{"formula": "MnP-type nickel monosilicide", "case": "+2% biaxial strain in the (100) plane", "xc": "HSE06", "remark": "without LO-TO splitting", "ω_max(Γ) [cm^-1]": 407, "experiment": "NiSi (Pnma): highest zone-centre phonon 398 cm⁻¹ (film, Raman scattering at room temperature)"}
{"formula": "HfZr2Ni", "sg": "P4/mmm", "xc": "HISS", "remark": "without LO-TO splitting", "ω_max(Γ) [cm^-1]": 181}
{"formula": "Ga5AlAs2Sb4", "sg": "P3m1", "xc": "PBEsol", "remark": "without LO-TO splitting", "ω_max(Γ) [cm^-1]": 322}
{"formula": "Pb4SnSSe4", "sg": "R3m", "xc": "PET-MAD-S 1.6 (machine-learned potential)", "remark": "without LO-TO splitting", "ω_max(Γ) [cm^-1]": 210}
{"formula": "W5Au", "sg": "Cmmm", "xc": "PET-MAD-S 1.6 (machine-learned potential)", "remark": "without LO-TO splitting", "ω_max(Γ) [cm^-1]": 198}
{"formula": "MgIn2SiO6", "sg": "R-3", "xc": "r2SCAN", "remark": "without LO-TO splitting", "ω_max(Γ) [cm^-1]": 743}
{"formula": "Ag2CdZrS4", "sg": "I-42m", "xc": "PBEsol", "remark": "without LO-TO splitting", "ω_max(Γ) [cm^-1]": 357}
{"formula": "CrIr5", "sg": "Cmmm", "xc": "PBEsol", "remark": "without LO-TO splitting", "ω_max(Γ) [cm^-1]": 252}
{"formula": "HgZnCdSe3", "sg": "Cc", "case": "-1% uniaxial strain along [010]", "xc": "PET-OMat-S (machine-learned potential)", "remark": "without LO-TO splitting", "ω_max(Γ) [cm^-1]": 196}
{"formula": "Ag2CdSiTe4", "sg": "I-42m", "xc": "PBEsol", "remark": "without LO-TO splitting", "ω_max(Γ) [cm^-1]": 343}
{"formula": "Hf4IrAu", "sg": "P4/mmm", "case": "+1% uniaxial strain along [001]", "xc": "PBEsol", "remark": "without LO-TO splitting", "ω_max(Γ) [cm^-1]": 174}
{"formula": "SrCa2Tl2As4", "sg": "C2/m", "case": "on the lattice of SrCa2In2As4", "xc": "PET-OMat-S (machine-learned potential)", "remark": "without LO-TO splitting", "ω_max(Γ) [cm^-1]": 195}
{"formula": "Nb2RuCu", "sg": "Fm-3m", "xc": "PBEsol", "remark": "without LO-TO splitting", "ω_max(Γ) [cm^-1]": 169}
{"formula": "RbLuS2", "sg": "P6_3/mmc", "case": "on the lattice of RbScS2", "xc": "PBEsol", "remark": "without LO-TO splitting", "ω_max(Γ) [cm^-1]": 311}
{"formula": "monoclinic Ba2BiTaO6", "case": "-1% uniaxial strain along [001]", "xc": "PBEsol", "remark": "without LO-TO splitting", "ω_max(Γ) [cm^-1]": 763}
{"formula": "zinc-blende BeS", "sg": "F-43m", "case": "+1% uniaxial strain along [110]", "xc": "PBEsol", "remark": "without LO-TO splitting", "ω_max(Γ) [cm^-1]": 574}
{"formula": "CBrN", "sg": "Pmmn", "case": "at 8 GPa", "xc": "HSE06+D3", "remark": "without LO-TO splitting", "ω_max(Γ) [cm^-1]": 2354, "experiment": "CBrN (Pmmn) at ambient pressure: highest zone-centre phonon 2190 cm⁻¹ (polycrystal, 78 K, Raman)"}
{"formula": "Cu2GeCl6", "sg": "R-3", "xc": "PET-OMat-S+D3(BJ) (machine-learned potential)", "remark": "without LO-TO splitting", "ω_max(Γ) [cm^-1]": 292}
{"formula": "Fr2PIBr4", "sg": "I4mm", "xc": "r2SCAN", "remark": "without LO-TO splitting", "ω_max(Γ) [cm^-1]": 329}
{"formula": "SrMnGe", "sg": "P4/nmm", "case": "-1% uniaxial strain along [001]", "xc": "PBEsol", "remark": "without LO-TO splitting", "ω_max(Γ) [cm^-1]": 280}
{"formula": "Mg2CdZnSe4", "sg": "P-4m2", "case": "+2% biaxial strain in the (110) plane, other dimensions held", "xc": "r2SCAN", "remark": "without LO-TO splitting", "ω_max(Γ) [cm^-1]": 321}
{"formula": "Au7Si", "sg": "Fm-3m", "xc": "MACE-MPA-0 (machine-learned potential)", "remark": "without LO-TO splitting", "ω_max(Γ) [cm^-1]": 139}
{"formula": "Bi3O4Br", "sg": "P4/mmm", "xc": "r2SCAN+D4", "remark": "without LO-TO splitting", "ω_max(Γ) [cm^-1]": 508}
{"formula": "VPd2Ag", "sg": "P4/mmm", "xc": "PBEsol", "remark": "without LO-TO splitting", "ω_max(Γ) [cm^-1]": 276}
{"formula": "ScY2Ga2N5", "sg": "R3m", "xc": "MACE-MPA-0 (machine-learned potential)", "remark": "without LO-TO splitting", "ω_max(Γ) [cm^-1]": 630}
{"formula": "Zr2PtPdGa2", "sg": "P-6m2", "xc": "PET-OMAD-S (machine-learned potential)", "remark": "without LO-TO splitting", "ω_max(Γ) [cm^-1]": 238}
{"formula": "Fr2MoOBr5", "sg": "I4mm", "case": "on the lattice of Fr2MoOCl5", "xc": "HISS", "remark": "without LO-TO splitting", "ω_max(Γ) [cm^-1]": 1052}
{"formula": "Ta3Mn3Ir3Al2Tl", "sg": "Imm2", "case": "-2.25% biaxial strain in the (001) plane", "xc": "PET-OMat-S (machine-learned potential)", "remark": "without LO-TO splitting", "ω_max(Γ) [cm^-1]": 331}
{"formula": "Ba2Ag8ZnHg", "sg": "P-6m2", "xc": "r2SCAN", "remark": "without LO-TO splitting", "ω_max(Γ) [cm^-1]": 186}
{"formula": "Ag5Cu3", "sg": "P4/mmm", "case": "+1.5% uniaxial strain along [110], other dimensions held", "xc": "PBEsol", "remark": "without LO-TO splitting", "ω_max(Γ) [cm^-1]": 226}
{"formula": "MoPt2", "sg": "Immm", "case": "+1.6% biaxial strain in the (100) plane, other dimensions held", "xc": "HSE06", "remark": "without LO-TO splitting", "ω_max(Γ) [cm^-1]": 171}
{"formula": "titanium digermanide", "sg": "I4/mmm", "case": "on the lattice of WGe2", "xc": "PBEsol", "remark": "without LO-TO splitting", "ω_max(Γ) [cm^-1]": 240}